compound	space group	measured	theory	remark	energy of formation [eV/atom]
monoclinic LaAlO3 (LAO)	P21/m, No. 11	LaAlO3 (perovskite, R-3c): formation enthalpy = -1801.6 kJ/mol (298 K)	RPA@r²SCAN	-	-3.5
tetragonal Cu3Sn2Sb (copper tin antimonide)	P4/mmm, No. 123	-	PET-OMAD-S (machine-learned potential)	-	0.2
orthorhombic AlWTiHf2N5	Imm2, No. 44	-	DFT (r2SCAN)	doubtful: it includes the strain energy of another functional's geometry	-1.4
cubic Cr-Pt compound CrPt7	Fm-3m, No. 225	-	OFR2	-	-0.1
rhombohedral HgZn3S2Te2	R3m, No. 160	-	DFT (r2SCAN)	-	-0.5
triclinic PbBiAsSe5	P-1, No. 2	-	DFT (LDA)	doubtful: it includes the strain energy of another functional's geometry	-0.1
tetragonal Lu-Cu-Zn-Ag compound Lu6Cu2ZnAg3	I4mm, No. 107	-	DFT (r2SCAN)	-	-0.3
rhombohedral Cd3HgS2Te2	R3m, No. 160	-	MS0	doubtful: it includes the strain energy of another functional's geometry	-0.4
cubic Sc-Pt compound ScPt7	Fm-3m, No. 225	-	hybrid DFT (HSE06)	doubtful: it includes the strain energy of another functional's geometry	-0.6
InAg2Sb	P21/m	-	hybrid DFT (HSE06)	doubtful: it includes the strain energy of another functional's geometry	0.0
USb2	P4/nmm	formation enthalpy = -176 kJ/mol (at 298 K, from a table of recommended values)	DFT (LDA)	not the ground state; doubtful: it includes the strain energy of another functional's geometry	-0.2
trigonal Ta2TiSiC4	P3m1, No. 156	-	SCAN	-	-0.1